Calculated properties

Compound & Space group & Functional & Critical temperature within the anisotropic Migdal–Eliashberg formalism [K] & experiment \\
\hline
Cd5Ag & Cm & anisotropic Eliashberg theory in PBEsol & 0.0 & - \\
Sn3Se4 & R-3m & anisotropic Eliashberg theory in PBEsol & 1.5 & - \\
Ti4ScN5 & Immm & anisotropic Eliashberg theory in PBEsol & 6.1 & - \\
GaCa2Si3 & Imm2 & anisotropic Eliashberg theory in PBEsol & 1.9 & - \\
CuAs & P63/mmc & anisotropic Eliashberg theory in PBEsol & 3.6 & - \\
ZnPdZr6 & Pm-3 & anisotropic Eliashberg theory in PBEsol & 7.7 & - \\
Ni2La2Li3 & Cmmm & anisotropic Eliashberg theory in PBEsol & 2.0 & - \\
Ni4Sc3As4 & Immm & anisotropic Eliashberg theory in PBEsol & 0.0 & - \\
Rh3LaB2 & P6/mmm & anisotropic Eliashberg theory in PBEsol & 5.9 & superconducting temperature = 2.82 K (CaCu5 type) \\
Sc3MgN & Pm-3m & anisotropic Eliashberg theory in PBEsol & 1.7 & - \\
La3ZnO & Imma & anisotropic Eliashberg theory in PBEsol & 0.6 & - \\
TiP-type ZrP & - & anisotropic Eliashberg theory in PBEsol & 0.0 & - \\
GaZnNi & P42/mmc & anisotropic Eliashberg theory in PBEsol & 0.0 & - \\
MoRu3 & P63/mmc & anisotropic Eliashberg theory in PBEsol & 5.3 & - \\
In4TiMg2 & Cmmm & anisotropic Eliashberg theory in PBEsol & 1.6 & - \\
In2Au4Na & I4/mcm & anisotropic Eliashberg theory in PBEsol & 0.2 & - \\
ZnNaGe & Imm2 & anisotropic Eliashberg theory in PBEsol & 2.8 & - \\
BeCu4Nd & P-6m2 & anisotropic Eliashberg theory in PBEsol & 1.8 & - \\
AgLi5 & C2/m & anisotropic Eliashberg theory in PBEsol & 0.2 & - \\
Rh5La7 & C2/m & anisotropic Eliashberg theory in PBEsol & 0.5 & - \\
In5Ba & P6/mmm & anisotropic Eliashberg theory in PBEsol & 3.6 & - \\
In2La6O & Fm-3m & anisotropic Eliashberg theory in PBEsol & 6.6 & - \\
TaGe & Pnma & anisotropic Eliashberg theory in PBEsol & 9.3 & - \\
YB2C2 & P4/mbm & anisotropic Eliashberg theory in PBEsol & 1.1 & superconducting temperature = 1 K (by heat capacity, on a textured polycrystal) \\